Simulation summary

We ran SevenNet-l3i5+D3(BJ) (machine-learned potential) on I incorporated on the Br sublattice (I_Br) in rhombohedral NaAgBr₂ in R-3m (1 in 14) and found that its substitution energy E_sub is 0.4 eV.
We ran PBEsol on hexagonal CaSeO₄ (calcium selenate) in P6₂22 and found that its a is 7.180 Å and its unit cell dimension c is 6.604 Å.
We ran PBE on the (111) facet of L12 Ni₃Pt (4.2 Å film) and found that its work function φ is 5.2 eV.
We ran PBEsol on the (110) surface of Cu3Zn in Pmmm (8.4 Å film) (remark: doubtful) and found that its electronic density of states near the Fermi level (within about 0.2 eV) is 0.316 states/eV per atom.
We ran HSE06@PBE on BiSbI6 in R3 and found that its calculated band gap is 2.7 eV.
When a sheet of 3R-MoS2 in R3m (1 layer) is calculated with optB86b-vdW, the VBM depth below vacuum is 6.1 eV. Experiment gives MoS2 (2H monolayer, P63/mmc) an ionisation energy of 6.02 eV (monolayer, UPS).
When monoclinic Cd₇MgS₄Te₂Se₂ in Pm is calculated with PET-MAD-S 1.6+D3(BJ) (machine-learned potential), the V/N is 28 A^3/atom.
We ran LDA on a neutral missing Ti atom (v_Ti) in tetragonal TiZrBa₂O₆ in P4mm (40-atom cell, from the pure elements) and found that its defect formation enthalpy ΔHf is 16.6 eV.